Computed values

PBE+U predicts that MgCr2Si2O8 (space group P-3c1) has a volume of 12.6 Å3/atom.
PBEsol gives ZrSiO4 (space group P-4m2) a volume of 10.0 Å3/atom. As measured, ZrSiO4 (I41/amd) has a volume of 10.95 Å³/atom (diffraction).
LDA (VWN) gives AuSbSe2 (space group P4mm) an average band velocity magnitude at EF of 9.347 10⁵ m/s.
MACE-MPA-0 (machine-learned potential) gives MgB2TiO6 (space group R-3) a lowest zone-center optical phonon frequency (negative if imaginary) of 220.9 cm^-1.
PBEsol predicts that MoP (space group P-6m2) (at 3 GPa) has a ΔV/V0 of -1.253 %.
r2SCAN+rVV10 gives ordered Cd0.5Zn0.5S0.75Se0.25 (space group P3m1) a conduction-band effective mass of 0.16 m0.
PBE gives BaSc2TiO6 (space group R32) a lattice parameter a of 5.669 Å, a cell parameter along the c axis of 14.69 Å, a mass density of 4.522 g/cm^3 and an average distance from each atom to its closest neighbor of 1.993 Å.
rSCAN gives ZrPtSi2 (space group Pmc2_1) (uniaxial strain ε = +2% along [010]) a N(E) within ~0.2 eV of EF of 0.450 states/eV per atom, a total energy per atom referenced to zero strain of 3.748 meV per atom and an axial stress under uniaxial loading (tensile positive) of 3.650 GPa.
PBEsol predicts that ordered GaP0.25As0.5Sb0.25 (space group P3m1) has a ΔEf of -0.24 eV per atom.
PBEsol gives ordered LiFeP0.5As0.5 (space group P4mm) a lattice parameter a of 3.703 Å, a cell parameter along the c axis of 5.985 Å, a mass density of 4.682 g/cm^3, an average distance from each atom to its closest neighbor of 2.369 Å, a min. P–1NN distance of 2.196 Å and a longest P–X distance (X = first-shell neighbor) of 2.196 Å.
PBE gives ordered GaP0.875Sb0.125 (space group Cm) (uniaxial strain ε = +3% along [010]) a lattice parameter a of 26.77 Å, a lattice parameter b of 4.061 Å, a cell parameter along the c axis of 6.768 Å, a mass density of 4.181 g/cm^3, an average distance from each atom to its closest neighbor of 2.402 Å and a min. P–1NN distance of 2.341 Å.
RPBE predicts that YIn3N4 (space group Cmmm) (remark: doubtful: it includes the strain energy of another functional's geometry) has a ΔEf of -0.03 eV per atom.
SCAN gives ordered InP0.8As0.2 (space group Cm) a reciprocal of the direction-averaged inverse hole effective mass of 0.130 m0.
PBEsol predicts that Au6AsPO8 (space group P23) has a volume of 14.0 Å3/atom.
PBEsol predicts that YGa2 (space group P6/mmm) (-3% uniaxial strain along [0001]) has a volume of 19.9 Å3/atom. Experiment gives unstrained YGa2 (P6/mmm) a volume of 21.10 Å³/atom (diffraction).
PBEsol gives Al2PAs (space group F-43m) a reciprocal of the direction-averaged inverse hole effective mass of 0.281 m0.
PBEsol predicts that BaPtAl (space group P-6m2) has a mass density of 7.468 g/cm^3, an average distance from each atom to its closest neighbor of 2.828 Å, a lattice parameter a of 4.297 Å, a cell parameter along the c axis of 4.997 Å and an average distance from the Al site to its 3 nearest neighbors of 2.481 Å.
HSE06@PBE gives ordered In0.5Ga0.5N (space group P-4m2) a theoretical electronic band gap of 1.15 eV. In the lab, In0.5Ga0.5N (alloy, wurtzite, P63mc) shows a band gap of 1.75 eV (film, 295 K, optical absorption).
PET-MAD-S 1.6 (machine-learned potential) predicts that ordered Sn0.125Si0.375Ge0.5 (space group P-4m2) (uniaxial strain ε = +1.6% along [001]) has a lowest zone-center optical phonon frequency (negative if imaginary) of 63.41 cm^-1.
LDA gives Al5InN6 (space group P-3m1) a lattice parameter a of 2.902 Å, a cell parameter along the c axis of 14.35 Å, a mass density of 5.294 g/cm^3, an average distance from each atom to its closest neighbor of 2.039 Å, a min. N–1NN distance of 2.004 Å and a longest N–X distance (X = first-shell neighbor) of 2.228 Å.
PBEsol gives ordered In0.5Ga0.25Al0.25Sb (space group Pm) ((100)-plane biaxial strain: +0.8%) a total energy per atom referenced to zero strain of 0.843 meV per atom and an average in-plane stress (σxx + σyy)/2 (tensile > 0) of 0.519 GPa.
GW (G0W0 from PBE) gives ordered Al0.5Ga0.5F3 (space group R-3) a theoretical min. direct gap of 10.19 eV.
PET-OMAD-S (machine-learned potential) gives ordered In0.5Ga0.5SbN2 (space group P3m1) a ΔEf of 0.30 eV per atom.
BLYP predicts that Ti2VCN2 (space group P-3m1) (remark: doubtful) has a ΔEf of -1.20 eV per atom.